Calculated properties

- ZrS2 (P63mc): BEEF-vdW (remark: without LO-TO splitting) maximum zone-center phonon frequency (no LO-TO splitting) 336 cm^-1 [observed: ZrS2 (P-3m1): highest zone-centre phonon = 335 cm⁻¹ (Raman at room temperature)]
- RbScMgBr6 (P312): MACE-MPA-0 (machine-learned potential) c44 3.24 GPa, Hill-averaged Poisson ratio 0.297, v_L (polycrystal) 2.378 km/s, transverse wave speed c_T in a polycrystalline solid 1.277 km/s, elastic-constant Debye temperature T_D 126.9 K